* rhombohedral CsI6LaNa2 [R3]: DD-RSH-CAM computed direct band gap 5.755 eV
* tetragonal zinc thiogallate [P-42m]: HSE06 computed direct band gap 3.136 eV
* Zn2GeSiN4 [I-4]: LDA computed direct band gap 2.966 eV
* monoclinic BrCl3Fr6H2 [Cm], -1.5% biaxial strain in the (100) plane: LDA computed direct band gap 2.332 eV
* orthorhombic Be2Cd3Se2Te3 [Imm2], at 2 GPa: HSE06 computed direct band gap 1.814 eV
* tetragonal AlAuTe2 [I-42d], on the lattice of AuGaTe2: optB88-vdW (remark: doubtful: the gap is so narrow that the bands may be crossed or inverted) computed direct band gap 0.025 eV
* monoclinic magnesium niobate [C2/m], on the lattice of MgV2O6: r²SCAN computed direct band gap 4.564 eV; vs expt.: unstrained MgNb2O6 (Pbcn): optical gap = 4.2 eV (single crystal, 15 K, optical absorption edge)
* NaLaTe2 [R-3m]: r²SCAN computed direct band gap 2.525 eV
* monoclinic ordered Ge0.4Si0.6 [Cm]: HSE12s computed direct band gap 1.363 eV
* rhombohedral AuO2Sc [R-3m]: LDA computed direct band gap 1.743 eV
* hexagonal lithium peroxide [P-62m], +3% uniaxial strain along [1-100]: PBEsol0 computed direct band gap 5.759 eV; vs expt.: unstrained LiO (P63/mmc): optical gap = 3.0 eV (powder, 295 K, UV/Vis diffuse reflectance)
* InAl4P2Sb3 [R3m]: HSE06 computed direct band gap 0.258 eV
* orthorhombic Ag2SnTe3 [Cmc21]: AM05 (remark: doubtful: the gap is so narrow that the bands may be crossed or inverted) computed direct band gap 0.064 eV
* monoclinic CdHgMg2Se5Zn [Cm], on the lattice of Mg2CdHgZnS5: LDA computed direct band gap 1.188 eV
* tetragonal BaLa2Se5Zn [I4/mcm]: HISS computed direct band gap 1.967 eV
* CdZn3S2Se2 [Amm2], on the lattice of MgZn3S2Se2: PBEsol+D3(BJ) computed direct band gap 1.116 eV
* I2Br [C2], +3% uniaxial strain along [010], other dimensions held: HSE06+D3 (remark: doubtful: it relaxed to a cell whose proportions differ from the given one's by over 8%) computed direct band gap 2.567 eV, elastic strain energy 0.387 meV atom⁻¹, σ (uniaxial, tension positive) 0.140 GPa
* NaCl-type calcium selenide, +1% uniaxial strain along [111]: HSE06 computed direct band gap 4.036 eV; vs expt.: unstrained CaSe (NaCl type, Fm-3m): smallest direct gap = 4.9 eV (single crystal, 2 K, direct gap at X point)
* rhombohedral silica [R32]: GLLB-SC computed direct band gap 10.30 eV; vs expt.: SiO2 (P42/mnm): optical gap = 8.75 eV (single crystal, 290 K, optical absorption threshold)
* CuF3 [P6322], -3% biaxial strain in the (10-10) plane, other dimensions held: HSE06 computed direct band gap 0.429 eV, elastic strain energy -49.21 meV atom⁻¹, average in-plane stress (tensile positive) -5.351 GPa
* monoclinic Pb2S3 [C2/m]: HISS+SOC (remark: doubtful: the gap is so narrow that the bands may be crossed or inverted) computed direct band gap 0.061 eV
* orthorhombic CdO4SnZn [Imma]: HSE06 computed direct band gap 2.191 eV
* Ga5NP4 [I-4], on the lattice of Al5NP4: HSE06 computed direct band gap 2.413 eV
* trigonal BeS4Se2Zn5 [P3m1]: DD-PBE0 computed direct band gap 3.104 eV
* ScI3 [R-3]: r²SCAN computed direct band gap 2.587 eV
* rhombohedral ordered Ge0.125Si0.875C [R3m]: LC-ωPBE+SOC computed direct band gap 9.005 eV
* trigonal Al2Ca2Se5 [P-3m1], +1.5% biaxial strain in the (0001) plane, other dimensions held: HSE06+D3 computed direct band gap 1.586 eV, elastic strain energy 3.730 meV atom⁻¹, average in-plane stress (tensile positive) 1.522 GPa
* trigonal AgF6GaSn [P3], +1.5% biaxial strain in the (0001) plane: r²SCAN computed direct band gap 4.270 eV
* orthorhombic Pb2Se3Sn [Immm]: MN15 computed direct band gap 1.422 eV; vs expt.: Pb2Se3Sn (alloy, Fm-3m): band gap = 0.1 eV (film, doped, 2 K, infrared Landau-level magneto-spectroscopy)
* zincblende strontium oxide [F-43m]: vdW-DF-cx computed direct band gap 3.510 eV; vs expt.: SrO (phase not stated): smallest direct gap = 5.79 eV (2 K, at X)
* monoclinic N3WY [Pm], +1.2% biaxial strain in the (001) plane: B1WC computed direct band gap 2.037 eV
* orthorhombic Ga3In2O3P3 [Pmm2]: PBEsol computed direct band gap 0.494 eV